DFT results

crystal & space group & functional & result & measured \\
\hline
C10H5ClO3 & P-1 & DD-r2SCANH & calculated direct band gap 5.659 eV & - \\
tin selenide (SnSe) & P2$_{1}$/m & r2SCAN+rVV10 & calculated direct band gap 0.944 eV & SnSe (orthorhombic (GeS-type, Pnma)): smallest direct gap = 1.07 eV (single crystal, 20 K, photoreflectance) \\
KHI$_{2}$ & R$\bar{3}$m & HISS & calculated direct band gap 5.114 eV; directionally averaged hole effective mass (harmonic mean) 0.978 m_e; G$_{Hill}$ 1.25 GPa; Young's modulus (Voigt–Reuss–Hill average) 3.56 GPa; C11 8.09 GPa; C12 5.91 GPa & - \\
CsSnBiBr6 & P312 & SCAN & calculated direct band gap 2.840 eV & - \\